Simulation summary

| Crystal | Symmetry | System | Functional | Remark | Result | experiment |
|---|---|---|---|---|---|---|
| UFeS₃ | No. 63 | - | DFT (PBEsol) | - | magnetization M 0.40 μ_B/atom | - |
| Al₄Si₂SeS | No. 121 | - | PBE0 | - | calculated E_g 1.84 eV | - |
| In3Al2As3Sb2 | Imm2 | - | PET-OMat-S (machine-learned potential) | - | lowest ω_opt(Γ) (< 0 if imaginary) 39.22 cm⁻¹ | - |
| Ca₃HgO | No. 221 | lattice fixed to that of Ca₃ZnO | r2SCAN+rVV10 | - | calculated E_g 0.00 eV | - |
| Ga₄SSe₅ | No. 12 | - | r2SCAN meta-GGA | - | volume per atom 21.6 Å^3/atom | - |
| MnCoB₂ | No. 26 | P = 6 GPa | MACE-MPA-0 (machine-learned potential) | - | arithmetic mean of the Voigt and Reuss shear moduli 157.3 GPa; VRH-averaged elastic modulus E 392.7 GPa; Poisson's ratio from the Hill-averaged bulk and shear moduli 0.248; longitudinal wave velocity of the polycrystalline aggregate 8.014 km/s; v_t (polycrystal) 4.640 km/s; elastic Debye temperature θ_D 776.6 K | - |
| V2Mn3CoSi2 | R3m | - | DFT (PBEsol) | without LO-TO splitting | top zone-centre optical mode 383 cm⁻¹ | - |
| W₄Ru₂CoCu | No. 38 | uniaxial strain ε = +1% along [001] | DFT (PBEsol) | - | density of states N(E) averaged over approximately E_F ± 0.2 eV 0.726 states/eV per atom; longitudinal stress in uniaxial tension (+) or compression (−) 2.801 GPa | - |
| Sn4TiSSe9 | P3m1 | - | rVV10 | - | ρ 5.398 g/cm³; average distance from each atom to its closest neighbor 2.722 Å; length of lattice vector a 3.854 Å; unit-cell parameter c 30.27 Å; average Sn-site bond length (6 nearest neighbors) 2.761 Å | - |
| BaCaAl₄O₈ | No. 6 | -2.25% equibiaxial strain in (100) | DFT (PBEsol) | doubtful: two programs disagree under PBEsol | ΔE vs. the undeformed cell 10.94 meV per atom | - |
| V5Ru3 | P4/mmm | - | PET-OMAD-S (machine-learned potential) | without LO-TO splitting | top zone-centre optical mode 337 cm⁻¹ | - |
| VW2Si6 | Immm | +1.6% uniaxial strain along [100] | MACE-MPA-0 (machine-learned potential) | - | ΔE vs. the undeformed cell 3.993 meV per atom; longitudinal stress in uniaxial tension (+) or compression (−) 5.964 GPa | - |
| In₄SiS₃ | No. 47 | - | r2SCAN meta-GGA | - | density of states N(E) averaged over approximately E_F ± 0.4 eV 0.277 states/eV per atom | - |
| C2ZnN2Se2 | C2/m | at 0.5 GPa | r2SCAN+D3(BJ) | - | volume per atom 18.1 Å^3/atom | - |
| BaCaRu₂O₆ | No. 31 | P = 7.5 GPa | r2SCAN meta-GGA | - | volume per atom 11.7 Å^3/atom | - |
| CoPt3Pd4 | C2/m | - | HSE06 hybrid DFT | - | calculated E_g 0.00 eV | - |
| Pd₅Ag₂Te | No. 107 | - | mBEEF | doubtful: it includes the strain energy of another functional's geometry | heat of formation -0.19 eV/atom | - |
| Co₃Ni₇ | No. 38 | - | DFT-LDA | - | magnetization M 0.92 μ_B/atom | - |
| Y₂In₂SeS₅ | No. 8 | - | B1WC | - | calculated direct band gap 1.542 eV | - |
| URhGa₅ | No. 123 | - | SevenNet-l3i5 (machine-learned potential) | - | heat of formation -0.44 eV/atom | - |
| HfTiVS₆ | No. 156 | lattice fixed to that of HfTiVSe₆ | HSE12s | - | largest local spin magnetic moment μ_spin 1.255 μ_B | - |
| LaAg₃Sb₂ | No. 164 | shear strain of +1.12% between the [11̄00] and [112̄0] directions | DFT (PBEsol) | - | ΔE vs. the undeformed cell 0.402 meV per atom; stress in shear 0.502 GPa | - |
| LaNi2Ga | P63/mmc | - | DFT (PBEsol) | - | volume per atom 17.7 Å^3/atom | - |
| TiPdPb | No. 216 | - | SCAN+rVV10 | - | volume per atom 20.0 Å^3/atom | - |
| Mg₂ZnSe₂Te | No. 36 | - | PBE0 | - | calculated direct band gap 3.740 eV | - |
| Mg₆OsS₆O₂ | No. 139 | - | TM | - | volume per atom 16.5 Å^3/atom | - |
| TiCrAl₆ | No. 123 | - | DFT (PBEsol) | - | magnetization M 0.17 μ_B/atom | - |
| PbCd₄S₃Se₂ | No. 107 | - | r2SCAN meta-GGA | - | density of states N(E) averaged over approximately E_F ± 0.2 eV 0.067 states/eV per atom | - |
| C6H4ClN3 | P-1 | at 1 GPa | PBEsol+D3(BJ) | doubtful | hole eff. mass (directional harmonic avg.) 3.944 m_e | - |
| Bi2RuTiO6 | R-3m | - | r2SCAN meta-GGA | - | volume per atom 12.8 Å^3/atom | - |
| U₂NBiS₂ | No. 115 | - | PBEsol+SOC | doubtful | density of states N(E) averaged over approximately E_F ± 0.2 eV 1.466 states/eV per atom; largest local spin magnetic moment μ_spin 1.544 μ_B; maximum absolute m_orb over all atomic sites 1.883 μ_B | - |
| chalcopyrite magnesium silicon arsenide | - | - | HSE06 hybrid DFT | - | calculated direct band gap 1.846 eV; median optical transition energy E_med 5.077 eV | band gap 1.83 eV |